Computed values

PtMn2Ni2 intermetallic (P4/m), 1/1 superlattice by LDA → magnetization M 1.7 μB per atom
manganese cobalt ruthenium antimonide MnCoRu4Sb2 (P4/mmm), 2/2 superlattice by r2SCAN (remark: not the ground state) → magnetization M 0.8 μB per atom
Mn2FeIr2CoAlGa (P-4m2), 2 + 2 superlattice by HISS → magnetization M 1.6 μB per atom
MnCrAsP (Pm), 1/1 superlattice by PBEsol → magnetization M 0.7 μB per atom
cobalt nickel silicide CoNiSi2 (Pmm2), 1/1 superlattice by PBEsol → magnetization M 0.1 μB per atom
L10 CoPt (P4/mmm) by mBEEF → magnetization M 1.2 μB per atom; vs lab value: net moment = 1.2 μB/atom
Fe3Cd intermetallic (Pm-3n) by PBEsol → magnetization M 1.8 μB per atom
CuCeOS (P4/nmm) by PBEsol → magnetization M 0.2 μB per atom